First-principles data

compound; symmetry; system; theory; remark; result; experiment
TiWAl; P6_3/mmc, no. 194; -; HSE06; -; cell volume per atom 15.4 Å3/atom; -
stannite-type CZTSe; -; -2.4% strain applied along the [110] axis; HSE06; -; cell volume per atom 23.2 Å3/atom; unstrained Cu2ZnSnSe4 (I-42m): volume = 22.93 Å³/atom (diffraction)
Nb2TiAu2; I4/mmm, no. 139; -; HSE06; -; cell volume per atom 17.3 Å3/atom; -
Mn2CoGa; F-43m, no. 216; (001) in-plane biaxial strain of +1.2%; rSCAN; -; "density of states within about 0.2 eV of the Fermi energy 0.252 states/eV per atom; average electron speed at the Fermi level 6.663 10⁵ m/s; degree of spin polarisation around E_F 67.02 %; maximum local spin moment 3.619 μ_B; elastic strain energy 0.749 meV atom⁻¹; half-trace of the in-plane stress tensor (compression negative) 0.867 GPa"; -
VAu; P4/nmm, no. 129; -; LDA; -; net spin moment 0.12 μB per atom; -
SrCd2Ag3; P6/mmm, no. 191; -; optB88-vdW; doubtful: it includes the strain energy of another functional's geometry; formation enthalpy -0.23 eV per atom; -
ordered Mg0.75Cd0.25Te0.25S0.75; R3m, no. 160; +1% strain applied along the [11-20] axis; GGA-PBEsol; -; "elastic strain energy 0.349 meV atom⁻¹; uniaxial stress (+ tensile, − compressive) 0.439 GPa"; -
SrCa2Te3; P-3m1, no. 164; -; HSE06; -; "lattice parameter along the a axis 4.584 Å; c-axis length 11.24 Å; mass per unit volume 4.471 g/cc; ⟨d_NN⟩ 3.223 Å; avg. distance from Te to its 6 NNs 3.243 Å"; -
Hf2CoP; Amm2, no. 38; -; SevenNet-0 (machine-learned potential); without LO-TO splitting; highest Γ-point phonon frequency 286 cm⁻¹; -
Rb2SnMg2Te4; C2/m, no. 12; -; PET-OMat-S (machine-learned potential); -; lowest optical-branch frequency at the BZ center (negative for an imaginary mode) 30.65 cm⁻¹; -
ordered Mo0.375W0.625; I-4m2, no. 119; cell parameters taken from Nb3W5; r2SCAN+SOC; -; theoretical band gap 0.00 eV; -
Y3TiN4; Cmmm, no. 65; cell parameters taken from Y3ZrN4; r²SCAN; -; "⟨d_NN⟩ 2.345 Å; mean Ti-site bond distance (CN = 6) 2.302 Å"; -
Zr2PdAu; P4/mmm, no. 123; -; EAM (force field); -; cell volume per atom 20.4 Å3/atom; -
NiPt4Al5; P4/mmm, no. 123; -; r²SCAN; -; density of states within about 0.2 eV of the Fermi energy 0.340 states/eV per atom; -
TaZr2Mo5; I4/mmm, no. 139; -; r2SCAN+SOC; -; formation enthalpy -0.02 eV per atom; -
Y3ZnAl2; P4/mmm, no. 123; cell parameters taken from Sc3ZnAl2; r²SCAN; -; "⟨d_NN⟩ 2.901 Å; mean Y-site bond distance (CN = 14) 3.104 Å"; -